tetragonal La2MnO4 (I4/mmm)
functional: vdW-DF2
remark: not the ground state
formation energy: -3.20 eV per atom

cubic TaRhCo4 (F-43m)
functional: HSE06
formation energy: -0.24 eV per atom

CaCdZn2S4 (Amm2)
functional: r²SCAN+D3(BJ)-ATM
static dielectric constant: 8.4

monoclinic Zn4SeS2Te (Cm)
functional: LDA
remark: doubtful: it includes the strain energy of another functional's geometry
energy of mixing from Zn4S3Te and Zn4Se3Te in the Cm structure: 8.587 meV/atom

trigonal Tl3ClBr2 (P-3m1)
functional: GGA-PBEsol
remark: without LO-TO splitting
highest zone-center phonon: 135 cm⁻¹

orthorhombic ordered Sn0.5Ge0.4Si0.1 (Imm2), +0.75% shear deformation between [001] and [100]
functional: GGA-PBEsol
lowest optical phonon at the zone centre (negative if imaginary): 34.01 cm⁻¹

orthorhombic LaAuSe2 (Pnnm)
functional: HSE06
density: 7.119 g/cm³
mean distance to the nearest neighbour: 2.589 Å
lattice constant a: 6.589 Å
lattice constant b: 7.583 Å
lattice constant c: 4.611 Å
mean distance from the Se site to its first shell of neighbours: 2.440 Å

orthorhombic RuAu3 (Cmmm)
functional: r²SCAN
formation energy: 0.33 eV per atom

orthorhombic In3Al2P2As3 (Imm2), +3% shear deformation between [100] and [001]
functional: GGA-PBEsol
remark: without LO-TO splitting
highest zone-center phonon: 394 cm⁻¹

rhombohedral MgIn4GaO8 (R3m)
functional: MACE-MPA-0 (machine-learned potential)
formation energy: -1.85 eV per atom

GeSi2 (P3m1), +2.4% uniaxial strain along [0001]
functional: GFN1-xTB (tight binding)
energy relative to the unstrained cell: 5.106 meV/atom
uniaxial stress, positive in tension: 2.974 GPa

tetragonal Cu2GeSiAs4 (I-42m)
functional: GGA-PBEsol
elastic constant C33: 131.1 GPa
elastic constant C44: 44.61 GPa
Poisson's ratio (Hill average): 0.339
longitudinal speed of sound in a polycrystal: 4.709 km/s
transverse speed of sound in a polycrystal: 2.326 km/s
elastic Debye temperature: 284.6 K

hexagonal YSF (P-6m2)
functional: GGA-PBEsol
mean electronic relative permittivity: 5.952
long-wavelength refractive index (mean over directions): 2.440
birefringence (extraordinary less ordinary index): 0.015

orthorhombic Sr2Bi2O7 (Imma), -0.5% (010) biaxial strain
functional: r²SCAN
lowest optical phonon at the zone centre (negative if imaginary): 55.32 cm⁻¹

orthorhombic Ga2GeO5 (Cmcm)
functional: r²SCAN
formation energy: -1.93 eV per atom

monoclinic ordered In2S0.5Se0.5 (C2/m), +2% (001) biaxial strain
functional: vdW-DF-cx
density of states within about 0.2 eV of the Fermi level: 0.283 states/eV per atom
energy relative to the unstrained cell: 1.863 meV/atom
mean in-plane stress, positive in tension: 0.520 GPa

tetragonal NaCuC2 (P4/mmm), +1% uniaxial deformation along [100], cell otherwise fixed
functional: r²SCAN+D4
lowest optical phonon at the zone centre (negative if imaginary): 99.69 cm⁻¹

monoclinic BaPb2V6O18 (C2)
functional: HSE06
remark: doubtful: the cell and its end members may not have kept one structure
energy of mixing from BaV2O6 and PbV2O6 in the C222 structure: -0.036 meV/atom

hexagonal Rb2Ag2SeTe (P-6m2), -2% (10-10) biaxial strain
functional: r²SCAN
remark: without LO-TO splitting
highest zone-center phonon: 161 cm⁻¹

trigonal Sn2Ge9Pb (P3m1)
functional: r²SCAN
formation energy: 0.10 eV per atom

Sc2WMo (P4mm)
functional: PET-OMat-S (machine-learned potential)
formation energy: 0.05 eV per atom

orthorhombic ZrGeO4 (Cmmm)
functional: r²SCAN+D3(BJ)-ATM
mean electronic relative permittivity: 4.479
long-wavelength refractive index (mean over directions): 2.116

monoclinic LaAlSeS (Pm), +1.6% (001) biaxial strain
functional: HSE06
lattice constant a: 4.298 Å
lattice constant b: 4.165 Å
lattice constant c: 5.720 Å
density: 4.766 g/cm³
mean distance to the nearest neighbour: 2.596 Å
shortest distance from La to its first shell of neighbours: 3.067 Å

hexagonal Ba3InN3 (P6_3/m)
functional: PET-OMat-S+D3(BJ) (machine-learned potential)
bulk modulus: 53 GPa

orthorhombic GaAl5As6 (Pmm2)
functional: r²SCAN
remark: without LO-TO splitting
highest zone-center phonon: 388 cm⁻¹

trigonal YHfNbO6 (P-31c)
functional: GGA-PBEsol
electron effective mass: 1.41 electron masses

trigonal Mg2Al2Te4Se (P-3m1), uniaxial strain ∥ [1-100]: +1%
functional: vdW-DF2
lowest optical phonon at the zone centre (negative if imaginary): -44.05 cm⁻¹

orthorhombic LaCu2Pt3 (Cmmm)
functional: HSE06
density of states within about 0.2 eV of the Fermi level: 0.299 states/eV per atom

tetragonal YZr2Rh3 (P4/mmm)
functional: GGA-PBEsol
formation energy: -0.78 eV per atom

hexagonal BaPbSe2 (P6_3/mmc), at the lattice parameters of BaCaSe2
functional: HSE06
theoretical band gap: 1.89 eV

monoclinic BaAl2O4 (C2)
functional: rigid-ion Morse (force field)
remark: doubtful
volume: 14.8 Å³ per atom
lab value: BaAl2O4 (P6322): volume 14.82 Å³/atom (diffraction)

tetragonal Sc3Ni2Cd (P4/mmm)
functional: SevenNet-l3i5 (machine-learned potential)
bulk modulus: 85 GPa